First-principles data

When Ga₂AlN₂As in P3m1 (in the unit cell of Ga₂AlN₂P) is calculated with PBEsol (remark: without LO-TO splitting), the ω_max(Γ) is 648 1/cm.
We ran PBEsol on Sn₄S₅ in I4/m ((110) plane strained biaxially by +1.2%) (remark: without LO-TO splitting) and found that its ω_max(Γ) is 204 1/cm.
When MgPb2SnSe4 in C2/m is calculated with HSE06 (remark: without LO-TO splitting), the ω_max(Γ) is 192 1/cm.
We ran PBEsol on CuAu-ordered Ga₂PAs in P4̄m2 (remark: without LO-TO splitting) and found that its ω_max(Γ) is 343 1/cm.
When Ag3LiS2 in R-3m is calculated with r²SCAN (remark: doubtful: it relaxed to a cell whose proportions differ from the given one's by over 8%; without LO-TO splitting), the ω_max(Γ) is 566 1/cm.
We ran r2SCAN+rVV10 on ZrGe₂S₂Se₄ in C2 (in the unit cell of ZrHf₂S₂Se₄) (remark: without LO-TO splitting) and found that its ω_max(Γ) is 328 1/cm.
We ran MACE-MPA-0 (machine-learned potential) on Nb₃MoCN₂ in Immm (remark: without LO-TO splitting) and found that its ω_max(Γ) is 571 1/cm.
When Zn₃S₂Te in I4̄m2 is calculated with PET-OMat-S (machine-learned potential) (remark: without LO-TO splitting), the ω_max(Γ) is 290 1/cm.
We ran PET-MAD-S 1.6+D3(BJ) (machine-learned potential) on SbS₂ in C2/m ((001) plane strained biaxially by +1%) (remark: without LO-TO splitting) and found that its ω_max(Γ) is 490 1/cm.
We ran vdW-DF on Ba₂AuAs in Fm3̄m (remark: without LO-TO splitting) and found that its ω_max(Γ) is 98 1/cm.
We ran r2SCAN+D3(BJ) on hexagonal Sb2Te in P-3m1 (+0.75% biaxial strain in the (10-10) plane) (remark: without LO-TO splitting) and found that its ω_max(Γ) is 176 1/cm. In the lab, Sb2Te (P-3m1) shows a highest zone-centre phonon of 162 cm⁻¹ (film, Raman at room temperature).
We ran PBEsol on Hf₂TaC₂N in I4mm (remark: without LO-TO splitting) and found that its ω_max(Γ) is 634 1/cm.
When thorium nitride bromide in P4/nmm ((001) plane strained biaxially by -1%) is calculated with PBEsol (remark: doubtful: it relaxed to a cell whose proportions differ from the given one's by over 8%; without LO-TO splitting), the ω_max(Γ) is 567 1/cm.
We ran SG4 on In₂GaAsSb₂ in P3m1 ((0001) in-plane biaxial strain of +1.5%, no out-of-plane cell relaxation) (remark: without LO-TO splitting) and found that its ω_max(Γ) is 206 1/cm.
When Fe2CrCSn in P4/mmm (+3% uniaxial strain along [001]) is calculated with PET-OMat-S (machine-learned potential) (remark: without LO-TO splitting), the ω_max(Γ) is 593 1/cm.
We ran r²SCAN on MgZn2Hg2Te5 in Imm2 (remark: without LO-TO splitting) and found that its ω_max(Γ) is 280 1/cm.